| crystal | symmetry | case | experimental value | method | remark | result |
|---|---|---|---|---|---|---|
| SrAuZn2Ge | I4mm, No. 107 | - | - | DFT (PBEsol) | - | near-Fermi-level density of states (DOS, window half-width ≈ 0.2 eV) 0.307 states/eV per atom; Voigt–Reuss–Hill shear modulus 34.31 GPa; isotropic Young's modulus in the Voigt–Reuss–Hill (VRH) scheme 89.21 GPa; stiffness matrix element C11 131.4 GPa; stiffness matrix element C12 24.69 GPa; stiffness matrix element C13 58.97 GPa |
| CoAuSn4 | P4/mmm, No. 123 | - | - | DFT-LDA | - | cell volume per atom 21.3 A^3/atom |
| Cr10MnCu | C2/m | - | - | r2SCAN meta-GGA | doubtful | cell volume per atom 13.2 A^3/atom |
| Sc2HfN | Immm, No. 71 | - | - | r2SCAN meta-GGA | - | near-Fermi-level density of states (DOS, window half-width ≈ 0.2 eV) 0.740 states/eV per atom; Fermi velocity averaged over the Fermi surface 2.820 10⁵ m/s; ħω_p (directional average) 3.374 eV; orientation-averaged ρλ product 14.04 10⁻¹⁶ Ω m² |
| AgAu2TeSe3Br | Cm, No. 8 | - | - | r2SCAN meta-GGA | - | mean Ag–neighbor distance (4 nearest neighbors) 2.752 angstrom; mean Au–neighbor distance (4 nearest neighbors) 2.682 angstrom |
| Mg2SiO4 | P-3m1 | -2.4% uniaxial strain along [1-100] | unstrained Mg2SiO4 (forsterite, Pnma): band gap = 8.7 eV (300 K, normal-incidence specular reflectance) | HSE12 | - | calculated VBM–CBM gap 7.26 eV |
| Mn3Pb | Fm-3m, No. 225 | cell parameters taken from Mn3Ge | - | DFT-LDA | doubtful | magnetic moment 0.28 Bohr magnetons per atom |
| Mg2WRh3 | P4/mmm | - | - | HSE06 hybrid DFT | - | near-Fermi-level density of states (DOS, window half-width ≈ 0.2 eV) 0.514 states/eV per atom |
| TaPtSe3Te | Cm | -2.4% biaxial strain in the (100) plane | - | vdW-DF-cx | - | strain energy per atom 11.25 meV per atom; mean in-plane stress (negative in compression) -3.248 GPa |
| InGeO3 | P-31m, No. 162 | - | - | r2SCAN+D3(BJ) | without LO-TO splitting | highest phonon wavenumber at q = 0 (without LO–TO splitting) 779 1/cm |
| Ca2Rh | I4/mmm, No. 139 | - | - | optB88-vdW | - | softest optical mode frequency at q = 0 (negative if unstable) 107.2 1/cm |
| Ag2AuSn2 | P3m1, No. 156 | external pressure of 3 GPa | - | r2SCAN meta-GGA | doubtful: the cells may differ in a second way, such as a distortion that only some of them made, so their differences needn't come from the stated change | lattice constant c 5.905 angstrom; average nearest-neighbor distance ⟨d_NN⟩ 2.779 angstrom; mean distance between the silver site and the 11 closest atoms 3.012 angstrom |
| Ba2CuAuO4 | P4/mmm, No. 123 | (100) plane strained biaxially by -1% | - | r2SCAN meta-GGA | - | softest optical mode frequency at q = 0 (negative if unstable) 72.61 1/cm |
| Na2Fe2OTe2 | I4/mmm, No. 139 | cell parameters taken from Na2Fe2OSe2 | - | DFT-LDA | - | near-Fermi-level density of states (DOS, window half-width ≈ 0.2 eV) 0.946 states/eV per atom; near-E_F spin polarization -23.83 %; maximum local spin moment 2.722 μB |
| Ca2AuCuP2 | P-6m2, No. 187 | (10-10) plane strained biaxially by -1% | - | DFT-LDA | - | near-Fermi-level density of states (DOS, window half-width ≈ 0.2 eV) 0.209 states/eV per atom |
| Pb4SnS4Se | R-3m | - | - | GAM | - | calculated lowest direct bandgap 0.718 eV |
| ilmenite nickel titanate | R-3, No. 148 | -1.5% [0001] uniaxial strain | unstrained NiTiO3 (trigonal, R-3): ordered moment = 2.2 μB (for Ni, 4.2 K) | r2SCAN meta-GGA | not the ground state | maximum local spin moment 1.653 μB; strain energy per atom 1.619 meV per atom; uniaxial tensile stress (negative in compression) -3.439 GPa |
| Ba3MgZn2Cu6 | C2/m, No. 12 | - | - | PET-OMAD-S (machine-learned potential) | - | Voigt–Reuss–Hill shear modulus 15.59 GPa; isotropic Young's modulus in the Voigt–Reuss–Hill (VRH) scheme 41.74 GPa; maximum phonon frequency at Γ (simulation cell) 307.5 1/cm; enthalpy of mixing ΔH_mix from the R-3m end members BaMgCu2 and BaZnCu2 6.305 meV per atom; VRH Poisson's ratio 0.339; aggregate compressional wave velocity V_P 3.304 km/s |
| Be4SiC3N8 | C2, No. 5 | - | - | DFT (PBEsol) | doubtful: the cell and its end members may not have kept one structure | enthalpy of mixing ΔH_mix from the I-42d end members BeCN2 and BeSiN2 222.9 meV per atom |
| MgInAlO4 | R3m | +1% uniaxial strain along [0001] | - | r2SCAN meta-GGA | - | average lateral strain -0.289 % |
| Zr3TiV4Ge4 | I4mm, No. 107 | - | - | DFT (PBEsol) | - | cell volume per atom 16.0 A^3/atom |
| MnAu2 | I4/mmm | - | - | MACE-MPA-0 (machine-learned potential) | - | softest optical mode frequency at q = 0 (negative if unstable) 95.46 1/cm |
| zinc-blende ZnS | F-43m | -3% biaxial strain in the (111) plane | unstrained ZnS (F-43m): volume = 20.51 Å³/atom (diffraction) | DFT (PBEsol) | - | cell volume per atom 18.5 A^3/atom |
| RbTlHgS2 | P2/c, No. 13 | - | - | r2SCAN meta-GGA | - | cell volume per atom 34.1 A^3/atom |
| Cs2Na2SeTe | P4mm | - | - | r2SCAN meta-GGA | - | E_form -1.27 eV/atom |
| HfPt2 | I4/mmm | - | - | DFT (PBEsol) | without LO-TO splitting | highest phonon wavenumber at q = 0 (without LO–TO splitting) 153 1/cm |
| 2H-tantalum diselenide | P6_3/mmc, No. 194 | -1.6% [1-100] uniaxial strain | - | DFT-LDA | - | near-Fermi-level density of states (DOS, window half-width ≈ 0.2 eV) 0.828 states/eV per atom |
| CrB-type calcium monosilicide | Cmcm, No. 63 | - | resistivity = 282 μΩ cm (polycrystal, 273 K) | DFT (PBEsol) | - | electron-phonon resistivity at 300 K 31.8 μΩ cm |
| BeGaAlTe4 | I-4, No. 82 | (001) plane strained biaxially by +0.8% | - | DFT (PBEsol) | - | calculated VBM–CBM gap 0.90 eV |
| Ba4P2IBr | P2/m, No. 10 | - | - | mTASK | doubtful | directional harmonic mean hole mass ⟨1/m_h*⟩⁻¹ 2.438 mₑ |
| HfTaIr4Zn2 | P4/mmm | - | - | HSE06 hybrid DFT | - | calculated VBM–CBM gap 0.00 eV |
| ordered Sn0.1Ge0.9 | I-4m2, No. 119 | - | - | DFT (PBEsol) | - | softest optical mode frequency at q = 0 (negative if unstable) 48.40 1/cm |